DFT results

Q: What does DFT (r2SCAN) give for hexagonal MnNb₄S₈ (space group P6₃/mmc, No. 194)?
A: The volume is 18.8 Å^3/atom.
When it is measured, the volume is 18.39 Å³/atom (diffraction).

Task: estimate the r2SCAN+U result for orthorhombic AgCoF₃ (space group Cmmm, No. 65).
Answer: volume 12.3 Å^3/atom

Task: estimate the rev-vdW-DF2 result for rhombohedral PtGeI₆ (space group R3, No. 146).
Answer: volume 35.4 Å^3/atom

Task: estimate the rev-vdW-DF2 result for PtTe (space group R-3m).
Answer: volume 23.2 Å^3/atom
When it is measured, the volume is 22.65 Å³/atom (diffraction).

Task: estimate the r2SCAN+U result for KCrSn2O6 (space group Pm).
Answer: volume 15.8 Å^3/atom

Task: estimate the DFT (PBE) result for rhombohedral TlLuTe₂ (space group R-3m, No. 166).
Answer: volume 34.3 Å^3/atom

Q: What does DFT (r2SCAN) give for monoclinic BaFe₂SbO₆ (space group P2₁/m, No. 11)?
A: The volume is 15.2 Å^3/atom.

Task: estimate the r2SCAN+rVV10 result for orthorhombic Rb₃Mg₂HgBi₃ (space group Cmme, No. 67).
Answer: volume 37.2 Å^3/atom

Task: estimate the DFT (r2SCAN) result for Pr2MgO4 (space group Cmce).
Answer: volume 13.4 Å^3/atom

Task: estimate the DFT (r2SCAN) result for LaCoH5 (space group Immm).
Answer: volume 9.0 Å^3/atom

Task: estimate the DFT (r2SCAN) result for Li2AgLuCl6 (space group C2/m).
Answer: volume 22.8 Å^3/atom

Q: What does DFT (r2SCAN) give for tetragonal LaCuBi₂ (space group P4/nmm, No. 129)?
A: The volume is 26.9 Å^3/atom.

Task: estimate the r2SCAN+rVV10 result for hexagonal BiI₃ (space group P6₃/mcm, No. 193).
Answer: volume 44.2 Å^3/atom
Experimentally, BiI3 (R-3) has a volume of 42.23 Å³/atom (diffraction).

Task: estimate the HSE06+D3 result for trigonal Hf₂CCl₂ (space group P-3m1, No. 164).
Answer: volume 17.1 Å^3/atom

Q: What does DFT (r2SCAN) give for orthorhombic Na₂FeCl₄ (space group Pbam, No. 55)?
A: The volume is 21.8 Å^3/atom.

Q: What does DFT (PBE) give for cubic TiB₁₂ (space group Fm-3m, No. 225)?
A: The volume is 7.6 Å^3/atom.